DFT results

Task: estimate the r²SCAN+D3 result for Pr3Ga3Ge2O10S3 [P-62c].
Answer: enthalpy of formation -2.38 eV/atom

Task: estimate the r2SCAN result for hexagonal Lu5Sn3 [P63/mcm].
Answer: mean atomic volume 26.1 A^3/atom

Task: estimate the r²SCANh result for Ca2MgSi2O7 [P-421m].
Answer: enthalpy of formation -3.24 eV/atom
Experimentally, it has a formation enthalpy of -3877.2 kJ/mol (akermanite, 298 K).

Q: What does r²SCANh give for Tl6SI4 [P4/mnc]?
A: The cell length a is 9.328 Å and the unit-cell edge length c is 9.859 Å.
Experimentally, Tl6SI4 (P4/mnc) has a = 9.176, c = 9.588 Å (293 K, diffraction).

Q: What does HSEsol give for cubic BAs [F-43m]?
A: The calculated band gap Eg is 1.75 eV.
In the lab, it shows a band gap of 1.83 eV (zincblende, single crystal, UV-Vis transmission).

Task: estimate the PBE+D3 result for YTe3 [Cmcm].
Answer: vL 3.53 km s⁻¹, shear-wave speed 1.98 km s⁻¹ and Debye temperature 206 K
In experiments on it, the Debye temperature is 183.8 K (single crystal, calorimetric, relaxation calorimetry).

Task: estimate the HSE06+D3 result for chalcopyrite AgInSe2 [I-42d].
Answer: mean atomic volume 26.9 A^3/atom
Measurements on it find a volume of 27.27 Å³/atom (diffraction).

Q: What does HSE06+D3 give for GdPt [Pnma]?
A: The enthalpy of formation is -1.27 eV/atom.
As measured, it has a formation enthalpy of -218.6 kJ/mol (powder, direct synthesis calorimetry).

Task: estimate the PBE result for hexagonal Cs3As [P63cm].
Answer: mean atomic volume 50.4 A^3/atom
When it is measured, the volume is 46.77 Å³/atom (293 K, diffraction).

Q: What does r²SCAN+D4 give for perovskite KNiF3?
A: The cell length a is 4.000 Å.
Measurements on it find a = 4.011 Å (cubic, single crystal, 295.6 K, X-ray Bond technique).

Q: What does HSE06 give for CdCl2-type CoCl2 [R-3m]?
A: The spin magnetic moment μS on the cobalt atom is 2.69 Bohr magnetons.
In experiments on it, the ordered moment is 3.1 μB (rhombohedral, for Co, neutron diffraction).

Task: estimate the RPBE result for cubic CdO [Fm-3m] (remark: without LO-TO splitting).
Answer: highest phonon wavenumber at q = 0 (without LO–TO splitting) 207 cm⁻¹
Measurements on CdO (Fm-3m) find a highest zone-centre phonon of 262 cm⁻¹ (rocksalt, infrared measurements).

Task: estimate the rev-vdW-DF2 result for K2NiF4-type Sr2RuO4.
Answer: C33 251 GPa, C44 63.9 GPa and C66 60.6 GPa
Measurements on Sr2RuO4 (I4/mmm) find a C33 of 257.2 GPa (tetragonal layered perovskite, single crystal, 4 K, resonant ultrasound spectroscopy), a C44 of 69.5 GPa (tetragonal layered perovskite, single crystal, 4 K, resonant ultrasound spectroscopy) and a C66 of 65.5 GPa (tetragonal layered perovskite, single crystal, 4 K, resonant ultrasound spectroscopy).

Task: estimate the HSE06 result for Y3Fe5O12 [Ia-3d].
Answer: mean atomic volume 11.8 A^3/atom
As measured, it has a volume of 11.84 Å³/atom (diffraction).

Task: estimate the PET-OMat (a learned potential that was trained on PBE), at its own relaxed structure and not DFT's result for smithsonite (ZnCO3) [R-3c].
Answer: enthalpy of formation -1.40 eV/atom
Experiment gives ZnCO3 (R-3c) a formation enthalpy of -812.78 kJ/mol, or -1.6848 eV/atom (smithsonite, 298 K).

Task: estimate the MS2 result for cubic Cs2AgBiBr6 [Fm-3m].
Answer: cell length a 11.311 Å
As measured, it has a = 11.271 Å.

Q: What does r2SCAN give for alpha-ThSi2-type LaSi2?
A: The cell length a is 4.394 Å and the unit-cell edge length c is 13.626 Å.
Experimentally, it has a = 4.31, c = 13.8 Å (β, α-ThSi2 type).

Task: estimate the vdW-DF2 result for TbInO3 [P63cm].
Answer: enthalpy of formation -2.82 eV/atom

Q: What does r²SCAN+rVV10 give for orthorhombic BaV2O5(SeO3) [Pnma]?
A: The atomisation energy per atom is 5.50 eV/atom.

Task: estimate the revTPSS result for orthorhombic TiOBr [Pmmn] (remark: it relaxed far from the starting structure).
Answer: enthalpy of formation -2.19 eV/atom

Q: What does r²SCAN+D4 give for B2 CoAl [Pm-3m]?
A: The C33 is 333 GPa, the C44 is 164 GPa and the C66 is 164 GPa.

Q: What does r²SCAN+U give for Mn3Al2Si3O12 [Ia-3d]?
A: The mean atomic volume is 9.8 A^3/atom.
Measurements on Mn3Al2Si3O12 (Ia-3d) find a volume of 9.79 Å³/atom (261 K, diffraction).

Q: What does rVV10 give for C40 CrSi2 [P6222]?
A: The enthalpy of formation is -0.22 eV/atom.
When it is measured, the formation enthalpy is -23.1 kcal/mol (298 K).

Task: estimate the r2SCAN result for B1 RbI.
Answer: ε_inf 2.64
In the lab, it shows an electronic permittivity of 2.61 (rock salt).